Crystal, Space group, Functional, ΔHf [eV atom⁻¹], expt.
cubic double perovskite strontium aluminum niobate, -, r²SCANh, -3.31, -
rhombohedral silver tantalate, "R3c, #161", rev-vdW-DF2, -2.13, -
LiClO4, Pnma, BEEF-vdW, -0.53, formation enthalpy -381 kJ/mol (298.15 K)
cerussite (lead carbonate), "Pnma, #62", vdW-DF2, -1.54, "formation enthalpy -699.1 kJ/mol (orthorhombic, 298 K)"
PrB6, Pm-3m, revTPSS, -0.52, -
MoSi2-type Hf2Cu, I4/mmm, r²SCAN0, -0.14, -
ScAu2, "I4/mmm, #139", "PET-MAD (a learned potential that was trained on r²SCAN), at its own relaxed structure and not DFT's", -0.86, formation enthalpy -250.2 kJ/mol (high-temperature direct synthesis calorimetry)
bismuth copper oxyselenide, "P4/nmm, #129", r²SCANh, -0.74, -
zirconium dodecaboride, "Fm-3m, #225", B3LYP, -0.20, -
strontium hafnate, "Pnma, #62", r²SCAN+D4, -3.70, formation enthalpy -426.26 kcal/mol (298 K)
D-type erbium sesquisulfide, -, rVV10, -2.15, -
NaMnF3, Pnma, revPBE+D3, -2.49, -
Cr3Si-type V3Ge, -, HSEsol, -0.47, "formation enthalpy -141.2 kJ/mol (cubic, 298 K)"
foordite tin niobate, -, PBE+D3, -2.39, -
Ca5(PO4)3F, P63/m, MS2, -3.09, "formation enthalpy -13744 kJ/mol for Ca10(PO4)6F2 (apatite, 298.15 K)"
Cs2Ag2TiS4, "P4_2/mcm, #132", vdW-DF2, -1.16, -